Q: What does GAM give for LiSrAs (P4/nmm) (remark: without LO-TO splitting)?
A: The highest optical phonon frequency at Γ is 379 cm⁻¹.

Task: estimate the GFN1-xTB (tight binding) result for Si7Ge9 (P3m1).
Answer: mean atomic volume 23.3 A^3/atom

Q: What does rVV10 give for InSbS3 (C2/m) (biaxially strained by -1% in the (100) plane)?
A: The mean atomic volume is 25.0 A^3/atom.

Task: estimate the r2SCAN meta-GGA result for W2SO5 (P4mm) (ε_biax = +1.5% in the (110) plane, all other strains zero) (remark: without LO-TO splitting).
Answer: highest optical phonon frequency at Γ 1045 cm⁻¹

Q: What does r²SCAN+D3(BJ) give for BeTe (P-3m1)?
A: The mean atomic volume is 23.4 A^3/atom.

Task: estimate the r2SCAN meta-GGA result for NiAs-type CrTe (P63/mmc).
Answer: electronic DOS in a window of about ±0.2 eV centered on the Fermi energy 0.366 states/eV per atom, average electron speed at the Fermi level 4.162 10⁵ m/s, spin polarization around the Fermi energy 99.84 % and largest local magnetic moment (spin contribution) 3.995 μ_B
Measurements on CrTe (P63/mmc) find an ordered moment of 2.45 μB (NiAs type, for Cr).

Task: estimate the BEEF-vdW result for Sc3GaO (Pm-3m).
Answer: lowest zone-centre optic mode frequency (negative when imaginary) 143.3 cm⁻¹

Q: What does DFT (PBEsol) give for BaK2SnS2Se2 (C2)?
A: The mean atomic volume is 33.1 A^3/atom.

Task: estimate the MACE-MPA-0 (machine-learned potential) result for half-Heusler ScPtSb.
Answer: mean atomic volume 21.6 A^3/atom

Task: estimate the HSE06 hybrid DFT result for kyawthuite (SbBiO4) (remark: without LO-TO splitting).
Answer: highest optical phonon frequency at Γ 692 cm⁻¹
Measurements on SbBiO4 (C2/c) find a highest zone-centre phonon of 783 cm⁻¹ (powder, Raman).

Task: estimate the r2SCAN meta-GGA result for Y4AsBiSb2 (Cmmm) (-2.4% biaxial strain in the (001) plane) (remark: without LO-TO splitting).
Answer: highest optical phonon frequency at Γ 203 cm⁻¹

Task: estimate the PET-OMat-S (machine-learned potential) result for BaAgAsO4 (Cmcm).
Answer: lowest zone-centre optic mode frequency (negative when imaginary) 19.54 cm⁻¹

Task: estimate the v2-sregTM result for YGe3 (Cmcm) (uniaxial strain ε = -2% along [010]).
Answer: calculated VBM–CBM gap 0.00 eV

Q: What does HISS give for MoNi4 (I4/m)?
A: The electronic DOS in a window of about ±0.2 eV centered on the Fermi energy is 0.544 states/eV per atom.

Task: estimate the r2SCAN meta-GGA result for Ga5Al3Sb8 (P3m1).
Answer: calculated VBM–CBM gap 0.56 eV

Q: What does DFT (PBEsol) give for W4RhAl5 (P4/m)?
A: The K_0 is 189 GPa.